Calculated properties

HgZnSe2 (P63mc); GGA-PBEsol; c44 16.93 GPa; Poisson's ratio (Voigt–Reuss–Hill average) 0.348; speed of sound (longitudinal, polycrystalline) 3.434 km/s; transverse elastic wave velocity in the polycrystal 1.660 km/s; Debye temperature derived from elastic moduli 188.5 K
Hf1 N2 V1 (P4/mmm, no. 123); MACE-MPA-0 (machine-learned potential); c44 82.79 GPa; Poisson's ratio (Voigt–Reuss–Hill average) 0.307; speed of sound (longitudinal, polycrystalline) 6.108 km/s; transverse elastic wave velocity in the polycrystal 3.224 km/s; Debye temperature derived from elastic moduli 490.4 K
ordered GeS0.5Se0.5 (R-3m, no. 166); GGA-PBEsol; c44 73.12 GPa; Poisson's ratio (Voigt–Reuss–Hill average) 0.202; speed of sound (longitudinal, polycrystalline) 5.118 km/s; transverse elastic wave velocity in the polycrystal 3.128 km/s; Debye temperature derived from elastic moduli 377.3 K
ordered ZnS0.5Te0.5 (R3m, no. 160); PET-OMat-S (machine-learned potential); c44 18.68 GPa; Poisson's ratio (Voigt–Reuss–Hill average) 0.304; speed of sound (longitudinal, polycrystalline) 4.089 km/s; transverse elastic wave velocity in the polycrystal 2.169 km/s; Debye temperature derived from elastic moduli 247.5 K
Ag4 Na1 Sb2 (R-3m, no. 166); PET-OMat-S (machine-learned potential); c44 5.36 GPa
wurtzite InP; SevenNet-l3i5 (machine-learned potential); c44 32.14 GPa; Poisson's ratio (Voigt–Reuss–Hill average) 0.255; theoretical Vickers hardness (H_v, empirical model) 5.345 GPa; speed of sound (longitudinal, polycrystalline) 4.847 km/s; transverse elastic wave velocity in the polycrystal 2.781 km/s; Debye temperature derived from elastic moduli 308.7 K; vs measured: InP (F-43m): Poisson's ratio 0.292 (isotropic average of measured elastic constants), microindentation hardness 4.1 GPa, longitudinal speed of sound 5.13 km/s, Debye temperature 425 K (quoted as acoustic-phonon Debye temperature, approximate); InP (zincblende, F-43m): transverse speed of sound 3.1 km/s (300 K)
Cd2 Se3 Te1 Zn2 (P3m1, no. 156); SevenNet-0 (machine-learned potential); c44 12.01 GPa; Poisson's ratio (Voigt–Reuss–Hill average) 0.357; speed of sound (longitudinal, polycrystalline) 3.474 km/s; transverse elastic wave velocity in the polycrystal 1.637 km/s; Debye temperature derived from elastic moduli 180.2 K
Au1 Sb1 Te2 (P3m1, no. 156); SevenNet-0 (machine-learned potential); c44 0.81 GPa
Cd1 Hg1 S1 Te1 (P3m1, no. 156); GGA-PBE (remark: doubtful); c44 11.42 GPa; Poisson's ratio (Voigt–Reuss–Hill average) 0.365; speed of sound (longitudinal, polycrystalline) 3.003 km/s; transverse elastic wave velocity in the polycrystal 1.385 km/s; Debye temperature derived from elastic moduli 147.3 K
Li1 Rb1 S1 (P6_3/mmc, no. 194); PET-OMAD-S+D3(BJ) (machine-learned potential); c44 22.57 GPa; Poisson's ratio (Voigt–Reuss–Hill average) 0.233; speed of sound (longitudinal, polycrystalline) 4.328 km/s; transverse elastic wave velocity in the polycrystal 2.552 km/s; Debye temperature derived from elastic moduli 296.7 K
Hf1 Re8 Ti2 Zr1 (P3m1, no. 156); PET-OMat-S (machine-learned potential); c44 44.13 GPa
Hf4 S2 Se8 Zr1 (P-3m1, no. 164); PET-OMAD-S+D3(BJ) (machine-learned potential); c44 24.07 GPa
CoAlNi (P3m1); SevenNet-0 (machine-learned potential); c44 75.84 GPa; Poisson's ratio (Voigt–Reuss–Hill average) 0.340; speed of sound (longitudinal, polycrystalline) 5.925 km/s; transverse elastic wave velocity in the polycrystal 2.915 km/s; Debye temperature derived from elastic moduli 428.2 K
ordered In0.5Ga0.5P (P-4m2, no. 115), in the InGaAs2 lattice; PET-MAD-S 1.6+D3(BJ) (machine-learned potential); c44 46.68 GPa; Poisson's ratio (Voigt–Reuss–Hill average) 0.179; speed of sound (longitudinal, polycrystalline) 4.837 km/s; transverse elastic wave velocity in the polycrystal 3.025 km/s; Debye temperature derived from elastic moduli 338.5 K
ZnNiSb2 (P-3m1); PET-OMat-S (machine-learned potential); c44 28.87 GPa; Poisson's ratio (Voigt–Reuss–Hill average) 0.324; speed of sound (longitudinal, polycrystalline) 3.825 km/s; transverse elastic wave velocity in the polycrystal 1.952 km/s; Debye temperature derived from elastic moduli 239.0 K
Ag2 Cu1 Ni3 (P3m1, no. 156); EAM (force field); c44 28.71 GPa; Poisson's ratio (Voigt–Reuss–Hill average) 0.372; speed of sound (longitudinal, polycrystalline) 4.165 km/s; transverse elastic wave velocity in the polycrystal 1.878 km/s; Debye temperature derived from elastic moduli 264.0 K
Fe1 Ni2 Pt1 (P-3m1, no. 164); EAM (force field); c44 62.22 GPa; Poisson's ratio (Voigt–Reuss–Hill average) 0.358; speed of sound (longitudinal, polycrystalline) 4.347 km/s; transverse elastic wave velocity in the polycrystal 2.043 km/s; Debye temperature derived from elastic moduli 300.6 K
N1 Ti1 (P6_3/mmc, no. 194), in the ZrN lattice; MACE-MPA-0 (machine-learned potential); c44 12.54 GPa; Poisson's ratio (Voigt–Reuss–Hill average) 0.274; vs measured: unstrained N1 Ti1 (cubic, Fm-3m): Poisson's ratio 0.19
Ge11 Si1 (P3m1, no. 156); SevenNet-0 (machine-learned potential); c44 15.30 GPa
La4InSnSi4 (P4/m); SevenNet-0 (machine-learned potential); c44 33.29 GPa
K (Im-3m, no. 229); PW91; c44 2.73 GPa; Poisson's ratio (Voigt–Reuss–Hill average) 0.345; vs measured: C44 1.88 GPa (bcc, single crystal, 295 K, adiabatic), Poisson's ratio 0.35 (bcc)
Al1 As1 Ga2 Li2 (P3m1, no. 156); PET-OMAD-S (machine-learned potential); c44 25.52 GPa
Hg6 S1 Te5 (P-4m2, no. 115); Stillinger-Weber (force field); c44 18.73 GPa; Poisson's ratio (Voigt–Reuss–Hill average) 0.349; speed of sound (longitudinal, polycrystalline) 2.862 km/s; transverse elastic wave velocity in the polycrystal 1.379 km/s; Debye temperature derived from elastic moduli 145.2 K
CsGeBrI2 (P4/mmm), on the lattice of CsGeClI2; GGA-PBEsol; c44 11.66 GPa; Poisson's ratio (Voigt–Reuss–Hill average) 0.271; speed of sound (longitudinal, polycrystalline) 3.129 km/s; transverse elastic wave velocity in the polycrystal 1.754 km/s; Debye temperature derived from elastic moduli 175.5 K